zirconium(IV) carbide (P6_3mc, No. 186) (initially P63mc, polymorph 1) was studied in PBE0@PBE, where its theoretical minimum direct band gap equals 1.948 eV.
InPS4 (I-4) was studied in HSE06@PBE, where its theoretical minimum direct band gap equals 3.569 eV. In the lab, InPS4 (I-4) shows a band gap of 3.44 eV.
SnHf5N8 (R-3m, No. 166) was studied in HSE06@PBE, where its theoretical minimum direct band gap equals 2.769 eV.
A 2D form of PbZnTe2 (under an in-plane biaxial strain of +1%) was studied in PBE0@PBE, where its theoretical minimum direct band gap equals 2.376 eV.
Within HSE, cubic perovskite lead metastannate (Pm-3m starting model) is found to have a theoretical minimum direct band gap of 3.764 eV. Experiment gives PbSnO3 (Fd-3m) a band gap of 2.8 eV (powder, UV-vis diffuse reflectance).
cesium hexaiodoplatinate(IV) (Fm-3m, No. 225) (cell parameters taken from Rb2PtI6) was studied in HSE06@PBE, where its theoretical minimum direct band gap equals 1.163 eV. When unstrained Cs2PtI6 (Fm-3m) is measured, the band gap is 1.3 eV (powder, experimental gap).
Within DFT-LDA, InAlGa2Se6 (Cm, No. 8) is found to have a theoretical minimum direct band gap of 1.042 eV.
InGaO3 (R3c, No. 161) was studied in HSE, where its theoretical minimum direct band gap equals 3.461 eV. Experimentally, InGaO3 (β-Ga2O3 type, C2/m) has a band gap of 3.3 eV (approximate).